[DFT-HSE06] Pb3CdSSe3, neutral selenium on the sulfur site (Se_{S}) in a sheet, cell size N_atoms = 32: thickness t measured between outermost atomic centres = 3.265 Å, avg. 1NN radial relaxation around the defect (+ outward, − inward) = 0.045 Å, greatest distance moved by any host atom = 0.051 Å
[TASK] monoclinic ordered MgBr0.5I1.5 in Pm, no. 6, two-dimensional (2D) nanosheet, 3-layer-thick film: electron affinity (EA) = 1.05 eV
[DFT-HSE06] tetragonal BaMgAsF in P4/nmm, no. 129, (100) surface plane, slab thickness = 8.7 Å: computed smallest direct gap = 1.974 eV
[DFT-HSE06] Y4ZnN3 in P63/mmc, neutral Y vacancy (6-fold site), 48-atom cell, from the pure elements (remark: doubtful: it includes the strain energy of another functional's geometry): formation energy E_f = 4.45 eV
[rMS-RPBEl] cubic Fe in Fm-3m, no. 225, (111) surface plane, slab thickness = 11.8 Å: computed VBM–CBM gap = 0.00 eV; vs observed: bulk Fe (Im-3m): band gap = 0 eV (a metal, no gap)
[vdW-DF3-opt1] Hg4Zn3Te7 in Cm, Al substituting for Hg (site 4 of 4), 1 in 12 (remark: doubtful): energy of substitution = -0.40 eV
[DFT-PBEsol] La2PdAl6, thin film exposing the (10-10) face, ≈10-Å-thick layer, indices in the ordered crystal's lattice basis: electronic density of states near the Fermi level (within about 0.2 eV) = 0.504 states/eV per atom
[DFT-PBEsol] rhombohedral Ti3CrN4 in R-3m, no. 166, (11-20) surface plane, slab thickness = 5.9 Å (remark: doubtful): surface energy = 2.77 J m-2